DFT results

Q: What does DFT (r2SCAN) give for AgHgAsS3 in Cc (-0.8% biaxial strain in the (010) plane)?
A: The unit-cell parameter a is 6.644 Å, the unit cell dimension b is 11.42 Å, the lattice constant c is 7.781 Å, the mass per unit volume is 5.907 g/cm³, the mean NN distance is 2.343 Å and the shortest S–X distance (X in the first shell) is 2.262 Å.
In experiments on AgHgAsS3 (Cc), a = 6.643, c = 7.732 Å (X-ray diffraction, on the paper's own axes). In experiments on unstrained AgHgAsS3 (laffittite, Cc), the density is 6.11 g/cm³.

Task: estimate the DFT (r2SCAN) result for ordered Ge₂.₅Si₀.₅N₄ in I-4, #82.
Answer: unit-cell parameter a 6.764 Å, lattice constant c 6.709 Å, mass per unit volume 5.445 g/cm³, mean NN distance 1.804 Å, shortest N–X distance (X in the first shell) 1.753 Å and longest N bond length in the first coordination shell 1.860 Å

Q: What does DFT (r2SCAN) give for YSc₄GaN₆ in Cmmm, #65 (-1.6% (010) biaxial strain)?
A: The unit-cell parameter a is 4.489 Å, the unit cell dimension b is 13.68 Å, the lattice constant c is 4.485 Å, the mass per unit volume is 5.093 g/cm³, the mean NN distance is 2.228 Å and the shortest Ga–X distance (X in the first shell) is 2.242 Å.

Task: estimate the DFT (r2SCAN) result for ordered W₀.₅Mo₀.₅O₃ in Fm-3m, #225.
Answer: unit-cell parameter a 7.601 Å, mass per unit volume 5.683 g/cm³, mean NN distance 1.897 Å, shortest Mo–X distance (X in the first shell) 1.896 Å and longest Mo bond length in the first coordination shell 1.896 Å